Simulation summary

orthorhombic Fe₃B₂ (iron boride) in Immm, no. 71
functional: r2SCAN meta-GGA
atomic volume: 9.0 Å3/atom

monoclinic Na₂CdO₂ (sodium cadmium oxide) in C2, no. 5
functional: HSE06 hybrid DFT
atomic volume: 14.3 Å3/atom

triclinic CoLi₂O₆Te in P1, no. 1
functional: r2SCAN+U
atomic volume: 10.1 Å3/atom

monoclinic CuTaF₈ (copper tantalum fluoride) in C2/m, no. 12, NM calculation
functional: r2SCAN meta-GGA
atomic volume: 12.7 Å3/atom

Sr2CuRuO6 in I4/m
functional: r2SCAN meta-GGA
atomic volume: 11.9 Å3/atom

orthorhombic NiP₂ (nickel phosphide) in Pnnm, no. 58
functional: GGA-PBE
atomic volume: 13.9 Å3/atom
experimental value: NiP2 (C2/c): volume = 14.59 Å³/atom (diffraction)

α-FeO₄S in Cmcm, no. 63
functional: r2SCAN meta-GGA
atomic volume: 11.5 Å3/atom
experimental value: FeO4S (Pnma): volume = 11.81 Å³/atom (293 K, diffraction)

FeTe3I2 in Cmcm
functional: r2SCAN meta-GGA
atomic volume: 41.4 Å3/atom

tetragonal BBaF₃O in P4₁2₁2, no. 92
functional: r2SCAN meta-GGA
atomic volume: 12.7 Å3/atom
experimental value: BBaF3O (Pnma): volume = 14.17 Å³/atom (diffraction)

tetragonal KLiUF₈ (potassium lithium uranium fluoride) in I4̄, no. 82
functional: r2SCAN+U
atomic volume: 15.1 Å3/atom

Bi2O2S in Pnnm
functional: r2SCAN+D4
atomic volume: 17.7 Å3/atom

LaIrIn2 in Cmcm
functional: GGA-PBE
atomic volume: 23.8 Å3/atom

hexagonal Sr₃CoO₅ (strontium cobalt oxide) in P6₃mc, no. 186
functional: r2SCAN+U
atomic volume: 16.7 Å3/atom

LiTiOF3 in Pna21
functional: r2SCAN meta-GGA
atomic volume: 10.6 Å3/atom

tetragonal UAlSi (uranium aluminum silicide) in I4₁md, no. 109
functional: r2SCAN meta-GGA
atomic volume: 20.6 Å3/atom

orthorhombic CsNiInF₆ (cesium nickel indium fluoride) in Imma, no. 74
functional: r2SCAN+U
atomic volume: 17.0 Å3/atom

hexagonal Ca-Mg-Pd compound CaMgPd in P6̄2m, no. 189
functional: GGA-PBE
atomic volume: 22.7 Å3/atom

tetragonal Rb₂NiPdF₆ (rubidium nickel palladium fluoride) in I4/mmm, no. 139
functional: r2SCAN+U
atomic volume: 15.4 Å3/atom

rhombohedral B₃LaO₆ in R3, no. 146, NM calculation
functional: GGA-PBE
atomic volume: 8.9 Å3/atom
experimental value: B3LaO6 (C2/c): volume = 10.53 Å³/atom (diffraction)

trigonal TlScS₂ (thallium scandium sulfide) in P3̄m1, no. 164
functional: r2SCAN meta-GGA
atomic volume: 23.6 Å3/atom

monoclinic KTl₅S₃ (potassium thallium sulfide) in Cm, no. 8
functional: r2SCAN meta-GGA
atomic volume: 31.1 Å3/atom

LiNbB2H in Pmmn
functional: r2SCAN meta-GGA
atomic volume: 9.6 Å3/atom

tetragonal MgV₂O₄ (magnesium vanadium oxide) in I4̄, no. 82
functional: r2SCAN+U
atomic volume: 13.9 Å3/atom
experimental value: MgV2O4 (Fd-3m): volume = 10.66 Å³/atom (diffraction)

tetragonal SrNi₂F₆ (strontium nickel fluoride) in I4̄2m, no. 121
functional: r2SCAN meta-GGA
atomic volume: 13.3 Å3/atom

rhombohedral KDyS₂ (potassium dysprosium sulfide) in R3̄m, no. 166
functional: rev-vdW-DF2
atomic volume: 25.4 Å3/atom
experimental value: volume = 25.68 Å³/atom (294 K, diffraction)

LuB3O6 in Cc
functional: GGA-PBE
atomic volume: 8.4 Å3/atom

hexagonal Mg-Rh-Zn-Pb compound Mg₂Rh₂Zn₃Pb in P6₃/mmc, no. 194
functional: r2SCAN meta-GGA
atomic volume: 16.5 Å3/atom

orthorhombic CsAu₂As (cesium gold arsenide) in Pnma, no. 62
functional: r2SCAN meta-GGA
atomic volume: 32.9 Å3/atom

AcThO2N in P3m1
functional: r2SCAN meta-GGA
atomic volume: 17.2 Å3/atom

KLiMn2O4 in Pmn21
functional: r2SCAN+U+rVV10
atomic volume: 11.1 Å3/atom

hexagonal SrMgN₂ (strontium magnesium nitride) in P6₃/mmc, no. 194
functional: r2SCAN meta-GGA
atomic volume: 13.7 Å3/atom

trigonal Al₂AsO₆Tl in P312, no. 149
functional: r2SCAN+rVV10
atomic volume: 13.7 Å3/atom